DFT results

RuIrSi4 [R-3m], +1% biaxial strain in the (0001) plane
functional: PBE
mean atomic volume: 15 Å3/atom

ordered MoS₀.₂₅Se₁.₇₅ [P3m1], -1.2% isotropic strain within the (0001) plane
functional: GFN1-xTB (tight binding)
remark: doubtful: it relaxed to a cell whose proportions differ from the given one's by over 8%
mean atomic volume: 20 Å3/atom

Mn₂GaB [Pmn2₁]
functional: MACE-MPA-0 (machine-learned potential)
mean atomic volume: 11 Å3/atom

CuHFCl [R3m], +2% isotropic strain within the (0001) plane
functional: LDA
mean atomic volume: 16 Å3/atom

BST50 [P4/mmm], -3% isotropic strain within the (110) plane
functional: PBE
mean atomic volume: 12 Å3/atom

Te2MoO9 [P-3m1], at 10 GPa
functional: PBE
mean atomic volume: 13 Å3/atom

CaOsO₂Se [P4/mmm], external pressure of 6 GPa
functional: LDA
mean atomic volume: 15 Å3/atom

NaBiZr₂O₆ [R3], -2% isotropic strain within the (101̄0) plane
functional: PBEsol
mean atomic volume: 13 Å3/atom

Tl₈C₄Te₂SeS [R3m], -2% isotropic strain within the (112̄0) plane
functional: PET-OMat-S+D3(BJ) (machine-learned potential)
mean atomic volume: 25 Å3/atom

FeAs [F-43m]
functional: PET-OMat-S (machine-learned potential)
mean atomic volume: 18 Å3/atom
lab value: FeAs (Pnma): volume 13.82 Å³/atom (diffraction)

HfSi₄C₃Ge₂ [I4̄m2]
functional: PBE
mean atomic volume: 15 Å3/atom

FePS3 [C2/m], +0.75% biaxial strain in the (001) plane
functional: rVV10
mean atomic volume: 20 Å3/atom
lab value: unstrained FePS3 (C2/m): volume 19.57 Å³/atom (diffraction)

MnFeTi₂O₆ [R3]
functional: r2SCAN
mean atomic volume: 10 Å3/atom

MoNbN₂ [I4₁/amd]
functional: PBEsol
mean atomic volume: 10 Å3/atom

Pb₅SnS₄Se₂ [C2/m], -3% [010] uniaxial strain
functional: PBE
mean atomic volume: 27 Å3/atom

B2 LaMg [Pm3̄m]
functional: PBEsol+D3(BJ)
mean atomic volume: 28 Å3/atom
lab value: volume 31.29 Å³/atom (diffraction)